DFT results

Compound, Space group, System, Functional, Volume [Å³ per atom], measured
IrF3, "R-3c, no. 167", -, PET-MAD-S 1.6 (machine-learned potential), 12.1, volume 12.13 Å³/atom (diffraction)
Sr3Ru2O7, I4/mmm, -0.8% biaxial strain in the (001) plane, MACE-MPA-0 (machine-learned potential), 13.4, unstrained Sr3Ru2O7 (I4/mmm): volume 12.96 Å³/atom (diffraction)
AlZnRhIr, "F-43m, no. 216", -, DFT (PBEsol), 13.2, -
W2Ca3N6, "I4/mmm, no. 139", -, r2SCAN meta-GGA, 13.6, -